DFT results

1. GeCrTe3, two-dimensional structure: revPBE calculated energy band gap 0.50 eV
2. gamma-Ge3N4 (Fd-3m), -0.75% biaxial strain in the (001) plane: PET-MAD-S 1.6 (machine-learned potential) strain energy 1.475 meV atom⁻¹, mean biaxial stress (tension positive) -3.182 GPa
3. Rb2Ni4Zn2O7 (P42/mnm): PBE+U a-axis length 10.29 Å, unit-cell edge length c 3.793 Å
4. white tin (tin), P = 3 GPa: PBEsol density of states N(E) averaged over approximately EF ± 0.2 eV 0.440 states/eV per atom, Fermi-surface average of vF 13.38 10⁵ m/s, Drude plasma energy ħω_p averaged over directions 9.441 eV, Drude ħω_p (ab-plane component) 9.688 eV, bare c-axis plasma frequency ωp,c 8.924 eV, orientation-averaged ρλ product 7.998 10⁻¹⁶ Ω m²
5. MoWO6 (P4mm), +2.4% biaxial strain in the (110) plane: GLLB-SC (remark: doubtful: the cells may differ in a second way, such as a distortion that only some of them made, so their differences needn't come from the stated change) calculated smallest valence-to-conduction band gap at the same k-point 1.629 eV
6. ordered AlTe0.25Se0.5S0.25 (#156), (0001) in-plane biaxial strain of -0.75%: PBE+D2 strain energy 1.038 meV atom⁻¹, mean biaxial stress (tension positive) -0.890 GPa
7. ordered ScIn0.5Ga0.5Se3 (#146), (0001) in-plane biaxial strain of -1%: PBEsol lattice strain Δd/d0 of the (0001) planes 1.049 %
8. InAl2As2Sb (#44), uniaxial [010] strain of -0.8%: PBEsol cell volume per atom 26.3 A^3/atom
9. barium silver selenide BaAg2Se2 (#139), (001) in-plane biaxial strain of -2%: SevenNet-0 (machine-learned potential) min. optical phonon freq. at Γ (imag. as negative) 42.89 cm-1
10. Cs2AgBiIBr5 (I4mm), at 6 GPa: HSE06@PBE calculated smallest valence-to-conduction band gap at the same k-point 3.173 eV
11. chromium monocarbide (#187), constrained to the WC lattice: MACE-MPA-0 (machine-learned potential) C44 28.48 GPa, Poisson's ratio νH in the Hill approximation 0.262, isotropic aggregate VP 6.048 km/s, vt (polycrystal) 3.437 km/s, ΘD (elastic) 523.9 K
12. copper iron manganese oxide CuFeMn2O6 (#146): PBE largest on-site spin moment 3.394 μ_B
13. demicheleite-(Br) (BiSBr) (Pnma): PBE+D3(BJ) maximum distance from S to its first-shell neighbors 2.729 Å
14. AlB5P6 (#6): rev-vdW-DF2 density ρ 2.826 g/cm^3, average nearest-neighbour interatomic distance 1.995 Å, a-axis length 5.796 Å, cell parameter along the b axis 3.303 Å, unit-cell edge length c 8.192 Å, β (conventional cell) 90.44 degrees
15. NbRuCo3Cu3 (P-4m2): PBEsol density ρ 9.735 g/cm^3, average nearest-neighbour interatomic distance 2.555 Å, a-axis length 3.616 Å, unit-cell edge length c 7.325 Å, average distance from the Ru site to its 12 nearest neighbors 2.556 Å
16. ordered OsGe0.25Si0.75 (#146), (11-20) in-plane biaxial strain of -3%: PBEsol cell volume per atom 13.2 A^3/atom
17. Na6ZnS4 (P63mc): HSE06@PBE calculated energy band gap 3.22 eV; vs measured: band gap 3.47 eV (diffuse reflectance)
18. SrMg2Bi2 (P-3m1), on the lattice of CaMg2Bi2: PBEsol B0 47 GPa
19. CdZn5O6 (P-4m2), on the lattice of MgZn5O6: PBE average nearest-neighbour interatomic distance 1.987 Å, average distance from the Cd site to its 4 nearest neighbors 2.176 Å
20. TiMo (C2/m): r2SCAN density of states N(E) averaged over approximately EF ± 0.2 eV 1.064 states/eV per atom, Fermi-surface average of vF 3.598 10⁵ m/s
21. iodine trifluoride (#36): WC hole effective mass (harmonic mean over directions) 1.449 m_e
22. wurtzite CdSe (P63mc): HSE06@PBE calculated smallest valence-to-conduction band gap at the same k-point 1.458 eV; vs measured: band gap 1.7 eV (300 K)
23. yttrium vanadium sulfide YVS6, two-dimensional structure, both in-plane lattice constants changed by +2.4%: r²SCAN+rVV10 (remark: doubtful: the average over energy may be far from the value at the Fermi level itself, and can even change the other way) density of states N(E) averaged over approximately EF ± 0.2 eV 0.264 states/eV per atom
24. TiNbSiGe (Pmm2), +2% biaxial strain in the (001) plane, other dimensions held: RPBE density of states N(E) averaged over approximately EF ± 0.2 eV 0.572 states/eV per atom
25. intermetallic Mo3Mn3IrPt (#6), under biaxial strain of +4.5% in the (001) plane, other dimensions fixed: LDA average nearest-neighbour interatomic distance 2.541 Å, shortest Mo–X distance (X in the first shell) 2.467 Å, maximum distance from Mo to its first-shell neighbors 3.112 Å
26. B4 magnesia: PBEsol Hill shear modulus 41.01 GPa, Young's modulus (Voigt–Reuss–Hill average) 109.8 GPa, C11 195.5 GPa, C12 104.5 GPa, C13 100.2 GPa; vs measured: MgO (Fm-3m): shear modulus 130.8 GPa; MgO (rock-salt, Fm-3m): Young's modulus 300 GPa
27. Cu3In5 (Pm), -1.5% biaxial strain in the (001) plane: PBEsol a-axis length 5.806 Å, cell parameter along the b axis 3.279 Å, unit-cell edge length c 8.287 Å, density ρ 8.147 g/cm^3, average nearest-neighbour interatomic distance 2.613 Å, shortest Cu–X distance (X in the first shell) 2.498 Å
28. zinc metastannate (#155): rigid-ion Morse (force field) (remark: without LO-TO splitting) highest optical phonon frequency at Γ 771 cm-1
29. intermetallic AgIn (#123), (110) in-plane biaxial strain of +2%: LDA cell volume per atom 19.5 A^3/atom
30. gold cobalt palladium antimonide Au4Co2Pd3Sb3 (#156): r2SCAN total magnetic moment per atom 0.33 Bohr magnetons per atom
31. magnesium zinc oxide Mg2Zn5O7 (#160), (10-10) in-plane biaxial strain of +0.5%: r2SCAN calculated smallest valence-to-conduction band gap at the same k-point 1.446 eV
32. arsenic(III) sulfide (#12): PBEsol+D3 (remark: doubtful: it includes the strain energy of another functional's geometry) ΔEf -0.25 eV/atom; vs measured: As2S3 (amorphous): formation enthalpy -66.9 kJ/mol (298.15 K)